First-principles data

compound, space group, case, method, remark, result, expt.
RbZnAuTe2, Cmme, -, HSE06, -, volume 34.5 Å3/atom, -
Dy2 Li1 Rh1 (111) surface, "Fm-3m, No. 225", -, PBEsol, -, work function Φ 2.75 eV, -
Cu3 Li2 Na3 O12 Ti4, "P-62m, No. 189", -, r2SCAN+U, -, E_f -2.46 eV/atom, -
Ba2MgUO6, Fm-3m, -, r2SCAN, -, bulk modulus B 116 GPa, -
S1 Sb2 Te2, "R-3m, No. 166", -, r2SCAN+D4, -, modulus of rigidity 18 GPa; Young's modulus E 45 GPa, -
B8 Cl2 I1 Na1 O18 Sc2 Sr4, "P4_2nm, No. 102", -, r2SCAN, -, volumetric mass density 3.55 g/cm³; cohesive energy E_c 6.24 eV/atom, -
C49 HfSi2, Cmcm, -, r2SCAN+D4, -, bulk modulus B 139 GPa, -
Ho4 Sb3, "I-43d, No. 220", -, r2SCAN+rVV10, -, volume 26.8 Å3/atom, volume 26.67 Å³/atom (diffraction)
O9 Ta2 Zr2, "P2/m, No. 10", "temperature: 300, grain: 20", Boltzmann equation in the hybrid HSE06, -, "mean phonon thermal conductivity at 300 K from Boltzmann transport with the HSE06 hybrid functional 8.92 W/m·K; HSE06 Boltzmann-transport lattice thermal conductivity κ_l along the poorest-conducting direction at 300 K 3.18 W/m·K; ratio of maximum to minimum directional lattice thermal conductivity at 300 K from the Boltzmann transport equation with HSE06 4.03; mean relative phonon linewidth at 300 K (BTE, HSE06) 2.30 %; κ_C/(κ_P + κ_C) at 300 K (phonon BTE, HSE06) 5.00 %; κ_l,avg (HSE06, T = 300 K, grain size 20 nm) 5.1 W/m·K", -
Be3 Cl8 Ge4 Mg1 S8, "Cc, No. 9", -, r2SCAN, -, computed band-gap energy 2.94 eV, -
lutetium oxyhydride (LuHO), "Pnma, No. 62", -, r2SCAN, -, total magnetic moment per atom 0.00 Bohr magnetons per atom, -
Cs2 I1 N1 O3, "Pnma, No. 62", -, r2SCAN, -, E_f -1.26 eV/atom, -
silicon ditelluride (SiTe2), "P2_1/c, No. 14", -, r2SCAN, -, total magnetic moment per atom 0.00 Bohr magnetons per atom, -
chalcopyrite BeSiAs2, I-42d, -, r2SCAN, -, optical dielectric constant 9.63; wavenumber of the lowest optical phonon at the Γ point 129 cm-1; highest optical phonon frequency for q → 0 including the nonanalytic term 553 cm-1; max. principal static dielectric constant ε_s 10.8, -
Cu5 Te4, "Amm2, No. 38", -, r2SCAN, -, volume 21.2 Å3/atom, -
wayneburnhamite (Ca2Pb3Si3O11), -, (10-11) slab, r2SCAN, may be polar, specific surface energy 0.79 J m⁻², -
La1 N7 Sm2 Th4 (1-12) surface, "P1, No. 1", -, r2SCAN, -, specific surface energy 1.14 J m⁻², -
Al1 Ir1 Mg1 S4, "Imma, No. 74", -, r2SCAN, -, volume 18.3 Å3/atom, -
Ge3 Ir2 Te3, "R-3, No. 148", -, r2SCAN, -, volumetric mass density 8.95 g/cm³; energy relative to competing phases -44 meV atom⁻¹; cohesive energy E_c 4.49 eV/atom, -
As3 C1 Ti4 (10-12) surface, "P6_3/mmc, No. 194", -, r2SCAN, -, specific surface energy 1.32 J m⁻², -
ordered Cs2.5Rb0.5InBiAs, "C2, No. 5", -, HSE06, -, computed band-gap energy 0.90 eV, -
Ag3PS4, Cm, (110) surface, r2SCAN+rVV10, -, specific surface energy 0.44 J m⁻², -
Os1 S1 Se2 Th1, "Pnma, No. 62", -, HSE06+D3, -, computed band-gap energy 0.66 eV, -
Cu3Cd6In3Sn2S14, P1, -, r2SCAN+rVV10, -, energy cost of exfoliation per unit area (ΔE_exf) 35.3 meV/Å², -